Computed values

With HSE, we obtain for Pb_Si in LaRh6SbSi3 (#187) (sublattice concentration 1/9) a D(E) averaged from about 0.4 eV below to about 0.4 eV above EF of 0.297 states/eV per atom. With r²SCAN, we obtain for Co5Mo(10-10) (#189) (thickness t = 11.3 Å) (remark: doubtful) a net magnetization of 1.2 μB/atom. Calculations on Al6CuRh5 (#71) with r²SCAN yield a computed electronic band gap of 0.0 eV. With r²SCAN, we obtain for IrPtSi2Y (#129) an average volume per atom of 17 Å^3/atom. Calculations on La3Pt3Ni (Imm2) with HSE12s yield a computed electronic band gap of 0.0 eV. Calculations on Cu2O2S2Sr2Zn(100) (#139) (thickness t = 6.0 Å) with r2SCAN+D3(BJ)-ATM yield a VBM depth below vacuum of 3.8 eV. With r²SCAN, we obtain for Ge2PdTi2(100) (#127) (thickness t = 6.4 Å) a D(E) averaged from about 0.2 eV below to about 0.2 eV above EF of 0.738 states/eV per atom. Calculations on the (010) surface of CaO2 (Pna21) (7.2 Å film) with r²SCAN yield an electron affinity χ of 1.3 eV. Calculations on Ta_Ni⁰ in NiTa (#123) (supercell size: 32 atoms, chemical potential limit: Ni-rich) with BEEF-vdW (remark: doubtful: it includes the strain energy of another functional's geometry) yield an E_form of 2.1 eV. With r²SCAN, we obtain for V_Ta⁰ (next to 5 Al, 7 Cu, 3 Ta and 1 W) in Al4Cu4Ta3W (#8) (relative to the pure elements, supercell of 36 atoms) an E_form of 3.8 eV. With LDA, we obtain for Hf2PSe2 (#166) a D(E) averaged from about 0.2 eV below to about 0.2 eV above EF of 0.298 states/eV per atom. With LDA, we obtain for Ga_Al⁰ (site 3 of 3) in Al5GaP6 (#115) (relative to the pure elements, supercell of 48 atoms) (remark: doubtful: it includes the strain energy of another functional's geometry) an E_form of 0.4 eV. Calculations on Y5Zn(110) (#123) (thickness t = 10.0 Å) with GGA-PBEsol yield a specific surface energy of 1.1 J/m2. Calculations on C2Hf2N3Zr3(110) (#139) (thickness t = 9.2 Å) with HSEsol (remark: doubtful: it includes the strain energy of another functional's geometry) yield a specific surface energy of 1.8 J/m2. With MS-PBEl, we obtain for Se_Br in Br6HfTi (#162) (with 16.7% selenium) a D(E) averaged from about 0.4 eV below to about 0.4 eV above EF of 0.068 states/eV per atom, a spin polarization near the Fermi level of 30.08 %, a total spin magnetic moment of the cell of 1 μ_B and a maximum atom-resolved spin moment of 0.777 μ_B. Calculations on PdRhSc2(110) (#123) (thickness t = 6.8 Å) with vdW-DF-cx (remark: doubtful) yield a D(E) averaged from about 0.2 eV below to about 0.2 eV above EF of 0.569 states/eV per atom. Calculations on Ir3Ni16RhW4 (#215) with MACE-MPA-0 (machine-learned potential) yield a modulus of rigidity (Hill average) of 140.2 GPa, an aggregate Young's modulus Y (VRH) of 366.1 GPa, a highest zone-center phonon frequency of the computed cell of 401.6 cm⁻¹, a mixing enthalpy with respect to F-43m WRhNi4 and F-43m WIrNi4 of 0.065 meV atom⁻¹, a Hill-averaged Poisson ratio of 0.305 and a polycrystalline longitudinal sound velocity of 6.078 km s⁻¹. With PET-OMat-S (machine-learned potential), we obtain for Ag2HgSeSiTe3 (#8) an average volume per atom of 31 Å^3/atom. With GGA-PBEsol, we obtain for CaGeS4Sr (#43) a hole effective mass (harmonic mean over directions) of 0.853 m_e and a mixing enthalpy with respect to Fddd Ca2GeS4 and Fddd Sr2GeS4 of -1.239 meV atom⁻¹. With r²SCAN, we obtain for Zn_Al in AlCu2GaSc4 (#166) (sublattice concentration 1/4) a substitution energy of 0.2 eV. With GGA-PBEsol, we obtain for Hf substituting for Y (6-fold site) in MgY2O4 (Imma) (1 in 8) a mean dopant–neighbour distance over the 6 closest atoms of 2.099 angstrom. Calculations on Se_Ti in tetragonal O3PbTi (sublattice concentration 1/8) with GGA-PBEsol yield a substitution energy of 7.7 eV. With r²SCAN, we obtain for Pb2SeTe(110) (#129) (thickness t = 9.4 Å) a VBM depth below vacuum of 4.6 eV. Calculations on HfN2Zn(11-20) (#156) (thickness t = 8.1 Å) with r²SCAN yield an electron affinity χ of 2.1 eV. Calculations on AlB4CrFe2 (#47) with r²SCAN yield a D(E) averaged from about 0.4 eV below to about 0.4 eV above EF of 0.345 states/eV per atom, a spin polarization near the Fermi level of 14.07 % and a maximum atom-resolved spin moment of 1.546 μ_B. Calculations on AgAl (#227) with r²SCAN yield a cell parameter a of 8.081 angstrom, a density of 6.790 g/cm^3, a mean nearest-neighbour distance of 2.857 angstrom and a minimum atomic pair distance r_min of 2.857 angstrom. With r²SCAN, we obtain for Hf_Cr in C15 Cr2Nb (with 25% hafnium) a cell parameter a of 7.195 angstrom, a mean dopant–neighbour distance over the 6 closest atoms of 2.592 angstrom and a change in cell volume per atom of 12.43 %. Calculations on Ge4SSe3 (#7) with rVV10 yield a computed widest gap in the density of states around EF of 0.991 eV and a computed energy of the lowest unoccupied state relative to the highest occupied state of 0.991 eV. In the lab, GeS0.25Se0.75 (alloy, Pnma) shows a band gap of 1.27 eV (nanostructure, diffuse reflectance). With GGA-PBEsol, we obtain for the (10-10) surface of PdNiF6 (R-3) (7.1 Å film) a maximum atom-resolved spin moment of 1.672 μ_B. Calculations on MoO4Sn(110) (#109) (thickness t = 4.7 Å) with HSE (remark: not the ground state) yield an electron affinity χ of 3.5 eV. With PET-OMat-S (machine-learned potential), we obtain for Ti_Rh in B2 InRh (sublattice concentration 1/16) a substitution energy of 1.1 eV. Calculations on V_Ti⁰ in As2Te2TiZr (#44) (relative to the pure elements, supercell of 30 atoms) with PET-OMat-S (machine-learned potential) yield an E_form of 3.7 eV.